Simulation summary

| Crystal | Space group | System | Method | Remark | Result | experimental value |
|---|---|---|---|---|---|---|
| MgZn2O3 | Cm | - | GLLB-SC | - | calculated direct gap Eg,dir 3.540 eV | MgZn2O3 (alloy, P63mc): band gap 3.99 eV (film, optical transmission) |
| ordered Sn0.0625Ge0.3125Si0.625 | #1 | under uniaxial strain of -3.6% in the [010] direction | GFN1-xTB (tight binding) | - | total energy per atom referenced to zero strain 10.63 meV atom⁻¹; uniaxial stress (+ tensile, − compressive) -4.091 GPa | - |
| ordered Hf0.4Zr0.6N | #139 | - | MACE-MPA-0 (machine-learned potential) | - | GH 126.4 GPa; Young's modulus (Voigt–Reuss–Hill average) 326.6 GPa; C11 420.6 GPa; C12 217.5 GPa; C13 146.5 GPa; C33 491.9 GPa | - |
| V2Mn9FeO16 | #12 | - | PBE+U | - | net spin moment 0.39 μB/atom | - |
| InGaAl2P4 | P3m1 | - | PBE0 | - | calculated direct gap Eg,dir 2.628 eV | - |
| Hg2STe | P-4m2 | on the lattice of Cd2STe | Stillinger-Weber (force field) | without LO-TO splitting | highest optical phonon frequency at Γ 332 cm⁻¹ | - |
| NaTi3Se6 | #164 | - | GFN1-xTB (tight binding) | doubtful: it relaxed to a cell whose proportions differ from the given one's by over 8% | average volume per atom 18.0 Å3/atom | - |
| ordered Mg0.4Zn0.6O | #8 | +2.4% biaxial strain parallel to (001) | r²SCAN | - | first-shell O bond distance (max.) 1.996 Å; lattice strain perpendicular to the (001) planes -3.310 % | - |
| Sc2Y2AlN5 | #160 | in the unit cell of Sc2In2AlN5 | GGA-PBEsol | - | calculated energy gap 0.00 eV | - |
| SmLaSb2Te2 | #99 | -0.75% biaxial strain parallel to (100) | GGA-PBEsol | - | average volume per atom 29.0 Å3/atom | - |
| GeSSe | Pc | - | PET-OMAD-S (machine-learned potential) | - | B0 18 GPa | - |
| ordered Zr0.5Ti0.5O2 | #115 | - | rigid-ion Morse (force field) | - | average volume per atom 11.3 Å3/atom | - |
| Sc2PbHfO6 | #148 | under 3 GPa | GGA-PBEsol | - | me* 0.79 m_0 | - |
| GeSi2O6 | #21 | - | DFT-LDA | - | calculated energy gap 4.74 eV | - |
| CaH2O2 | #164 | +4.5% biaxial strain parallel to (0001) | DFT-LDA | - | calculated energy gap 3.69 eV | - |
| LaRu2Ge2 | #139 | -2% biaxial strain parallel to (110) | GGA-PBEsol | without LO-TO splitting | highest optical phonon frequency at Γ 301 cm⁻¹ | - |
| VSe | #63 | - | r²SCAN | - | heat of formation -1.06 eV/atom | - |
| LiTiV2O6 | #8 | - | GGA-PBE | - | net spin moment 0.30 μB/atom | - |
| ordered AlAs0.25Sb0.75 | #38 | - | r²SCAN | - | average volume per atom 27.8 Å3/atom | - |
| 3R-WSe2 | R3m | - | rev-vdW-DF2 | - | average volume per atom 20.7 Å3/atom | WSe2 (P63/mmc): volume 20.15 Å³/atom (diffraction) |
| La3LuO4Cl4 | #107 | - | MACE-MPA-0 (machine-learned potential) | - | heat of formation -3.27 eV/atom | - |
| ordered In0.25Ga0.75Se | #156 | -1.5% biaxial strain parallel to (0001), zero out-of-plane strain | PBEsol+D3 | - | calculated energy gap 0.80 eV | - |
| Pr2ZnTiO6 | #225 | - | PET-OMat-S (machine-learned potential) | - | average volume per atom 12.3 Å3/atom | - |
| BiSbSeTe2 | #8 | - | r²SCAN | doubtful: it includes the strain energy of another functional's geometry | energy relative to the ordered P21/m structure 2.199 meV atom⁻¹ | - |